zircon (ZrSiO4): theory against experiment

Mean speed of sound. Calculations give 5.28 km/s with DFT-r2SCAN. Experiment gives 5.351 km/s (measured elastic constants).

Thermal expansion at 300 K. Calculations give 2.798 10⁻⁶/K with PET-OMAD-S (machine-learned potential), 2.9 10⁻⁶/K with DFT-r2SCAN, 2.753 10⁻⁶/K with DFT-PBEsol, 2.9 10⁻⁶/K with r2SCAN, quasi-harmonic to first order, 2.318 10⁻⁶/K with DFT (LDA), 2.9 10⁻⁶/K with fully quasi-harmonic phonons in HSE06 (with r2SCAN's k-mesh correction), 2.5 10⁻⁶/K with a learned potential, quasi-harmonic to first order, on a structure that the potential relaxed and DFT didn't, 2.8 10⁻⁶/K with PBEsol, quasi-harmonic to first order and 2.9 10⁻⁶/K with first-order quasi-harmonic phonons in HSE06 (with r2SCAN's k-mesh correction). In the lab it is 4.1 10⁻⁶/K (zircon).

Static dielectric constant. Calculations give 12 with PBE0, 14.3 with revPBE, 12.1 with DFT (LDA), 13.46 with DFT-PBE, 12.17 with r2SCAN+D3(BJ), 13.1 with PBE+D3, 12.73 with DFT-PBEsol, 12.1 with DFT-HSE06, 14.6 with RPBE, 11.6 with HSEsol, 12.2 with r2SCAN+D3, 12.37 with DFT-r2SCAN, 11.6 with HSE06+D3 and 12 with r2SCANh. Measurements give 12 (tetragonal) and 12.5 (zircon).

Bulk modulus. Calculations give 241 GPa with r2SCAN0, 208 GPa with rVV10, 239 GPa with HSE06+D3, 236 GPa with DFT (LDA), 202.5 GPa with SevenNet-0 (machine-learned potential), 226 GPa with DFT-r2SCAN, 204 GPa with DFT-PBE, 220.8 GPa with DFT-PBEsol, 211 GPa with PBEsol, Reuss's bound at 300 K, on the crystal relaxed again in that, 228 GPa with the RPA on the bulk modulus (on r2SCAN's orbitals), 217 GPa with B3LYP, 215 GPa with rev-vdW-DF2, 193 GPa with revPBE and 189 GPa with RPBE. Experiment gives 234 GPa (zircon, single crystal, 298 K, assumed K' of 4; data considered anomalous, high-pressure X-ray diffraction), 227 GPa (zircon) and 230 GPa (zircon, tetragonal, earlier measurement).

Band gap. Calculations give 6.47 eV with DFT-HSE06, 6.01 eV with TASK, 7.77 eV with G0W0@HSE06, on the r2SCAN structure, 7.09 eV with G0W0@PBE, on the r2SCAN structure, 4.60 eV with DFT-PBE, 4.76 eV with DFT (LDA), 4.69 eV with DFT-PBEsol, 8.04 eV with DD-RSH-CAM with spin-orbit coupling, 4.69 eV with optB86b-vdW, 7.65 eV with evGW0, 7.27 eV with PBE0, 4.72 eV with revPBE+D3, 6.89 eV with HSE06@PBE and 7.30 eV with GW (G0W0@r2SCAN). Experiment gives 6.5 eV (body-centred tetragonal, approximate experimental value).

Grüneisen parameter at 300 K. Calculations give 0.74 with r2SCAN, quasi-harmonic to first order, 0.68 with a learned potential, quasi-harmonic to first order, on a structure that the potential relaxed and DFT didn't, 0.629 with DFT (LDA), 0.681 with PET-OMAD-S (machine-learned potential), 0.76 with first-order quasi-harmonic phonons in HSE06 (with r2SCAN's k-mesh correction), 0.703 with DFT-PBEsol, 0.69 with PBEsol, quasi-harmonic to first order and 0.75 with DFT-r2SCAN. In the lab it is 0.99 (zircon, from thermal expansion, bulk modulus and specific heat, from elastic constants) and 0.89 (zircon, from thermal expansion, bulk modulus and specific heat, from elastic constants).